At the r2SCAN with independent particles and HSE06's gap level, Ba3 O5 Si1 [No. 140] shows a νd of 47.0.
At the r2SCAN meta-GGA level, Ag2 O3 Si1 [No. 36] shows a theoretical density of 6.01 g cm⁻³, an energy above the lowest-energy combination of other phases of 43 meV atom⁻¹ and an atomisation energy per atom of 4.70 eV atom⁻¹. In experiments on Ag2 O3 Si1 (orthorhombic, P212121), the density is 6070 kg/m³.
At the r2SCAN meta-GGA level, the Cd1 In1 P1 S1 (010) surface [No. 31] shows a γ_surf of 0.42 J/m^2.
At the r2SCAN meta-GGA level, the (211) face of Ba2Zn3In5 intermetallic [No. 72] shows a work function Φ of 3.47 eV.
According to r2SCAN+rVV10, HfGeSe3 [Pnma] has a volume of 26.0 Å³/atom.
According to r2SCANh, CuZn2AlSe4 (copper zinc aluminum selenide) [No. 121] (remark: without LO-TO splitting) has a highest Γ-point phonon frequency of 356 cm^-1.
According to r2SCAN meta-GGA, Ba2ZnN2 (barium zinc nitride) [No. 139] has a volume of 22.5 Å³/atom. Experiment gives it a volume of 22.51 Å³/atom (diffraction).
According to r2SCAN+rVV10, CaZn2Ge2 [I4/mmm] has a magnetic moment per atom of 0.00 Bohr magnetons per atom.
At the Meep, on r2SCAN+rVV10 level, Sc5GeTe4 [I4/m] shows a polarization extinction ratio (PER) of the wire grid at 248 nm of 31.7 dB and a WGP transmittance at 248 nm of 44 %.
At the r2SCAN meta-GGA level, Ca4YO(BO3)3 [Cm] shows a theoretical density of 3.29 g cm⁻³, an energy above the lowest-energy combination of other phases of 2 meV atom⁻¹ and an atomisation energy per atom of 6.54 eV atom⁻¹. When it is measured, the density is 3.31 g/cm³ (single crystal).
At the r2SCAN meta-GGA level, MgScAlO4 (magnesium scandium aluminum oxide) [No. 160] shows a κ_lat along the a axis at room temperature from the phonon Boltzmann equation in r2SCAN of 26.22 W/(m K), a lattice thermal conductivity along the b axis at room temperature (BTE, r2SCAN) of 26.22 W/(m K), a c-axis lattice thermal conductivity at room temperature from the Boltzmann transport equation with r2SCAN of 17.93 W/(m K), a mean free path above which phonons carry half of the heat at room temperature (Boltzmann transport, r²SCAN) of 82.0 nm, a r2SCAN-BTE orientationally averaged lattice thermal conductivity at room temperature in the isotopically pure limit of 23.61 W/(m K) and a r2SCAN BTE 4ph share of heat-carrying phonon scattering at room temperature of 5.4 %. Experimentally, MgScAlO4 (R-3m) has a thermal conductivity of 4.2 W/(m K) (295 K, laser flash). Experimentally, MgScAlO4 (R-3m) has a thermal conductivity of 6.2 W/(m K) (295 K, dc heated bar).
At the linear response in r2SCAN level, Sc6MgRu5 intermetallic [No. 71] shows an electron-phonon interaction constant λ of 0.26.